DFT results

Formula, Space group, Theory, Atomic volume [Å3/atom], measured
Ca₈MgCd₃As₄Te₆, Pm, r2SCAN+rVV10, 28.1, -
Cs₂PbS₃, P1̄, DFT (r2SCAN), 38.2, -
Li₆Al₇O₁₄, R3̄, DFT (r2SCAN), 8.3, -
Ce(CO3)(OH)2, P21, r2SCAN+rVV10, 9.4, -
Pd₄Pt₂Au₃Bi, I4/mmm, r2SCAN+rVV10, 16.4, -
Cs₂BaTa₂O₇, I4/mmm, r2SCAN+rVV10, 16.2, -
mcbirneyite (Cu₃V₂O₈), -, r2SCAN+U, 11.9, volume = 11.98 Å³/atom (diffraction)
LaPd2Pb, Fm-3m, DFT (r2SCAN), 22.0, -